trigonal Mg4Sb2O9 (P-3c1) / HSE06 hybrid DFT / theoretical minimum direct band gap 3.93 eV / theoretical band gap with SOC 3.92 eV / density ρ 4.95 g/cc / energy above the convex hull of competing phases 38 meV/atom
orthorhombic Zn4PSeSCl(001) surface (Pmmn) / r2SCAN meta-GGA / ionisation energy 5.9 eV
tetragonal HgBeO2 (I-4m2) / r2SCAN+rVV10 / theoretical bandgap 1.3 eV
monoclinic La2CrRuO6 (P2_1/c) / r2SCAN meta-GGA / heat of formation -2.8 eV per atom
trigonal TlZr2AsS2 (P-3m1) / r2SCAN meta-GGA / heat of formation -1.3 eV per atom
wurtzite BeTe (P63mc) / HSE06 with spin-orbit coupling where it matters, at 300 K / hole density-of-states effective mass (HSE06) 0.37 m_0
rhombohedral ordered Sn0.75Ge0.25Te (R3m) / r2SCAN+rVV10 / net magnetic moment μ 0.0 μB/atom
cubic RuPtAs (Fm-3m) / r2SCAN+rVV10 / shear elastic modulus 76.7 GPa / Young's modulus (Y) 206 GPa
cubic InWO3 (Pm-3m) / r2SCAN meta-GGA / density ρ 9.17 g/cc / energy above the convex hull of competing phases 213 meV/atom / E_coh per atom 5.45 eV per atom / electronic density of states at the Fermi level N(EF) 0.22 per eV per atom
rhombohedral Ba2La5Cu10Au2 (R-3m) / r2SCAN meta-GGA / theoretical bandgap 0.0 eV
monoclinic SrIrO4 (C2/c) / r2SCAN meta-GGA / volume 15 A^3/atom
TaMnIr2 (P4/mmm) / r2SCAN meta-GGA / net magnetic moment μ 0.0 μB/atom
hexagonal Sr2CuSiH (P6_3/mmc) / r2SCAN+rVV10 / compression modulus 35 GPa
orthorhombic tin(IV) pyrophosphate (P2_12_12_1) / r2SCAN+rVV10 / volume 14 A^3/atom; vs experimental value: SnP2O7 (Pa-3): volume = 14.04 Å³/atom (diffraction)
hexagonal AcCo2Al9 (P6/mmm) / r2SCAN meta-GGA / heat of formation -0.4 eV per atom
monoclinic AgCdAlTe3(51-2) surface (Cm) / r2SCAN+rVV10 / E_surf 0.4 J m-2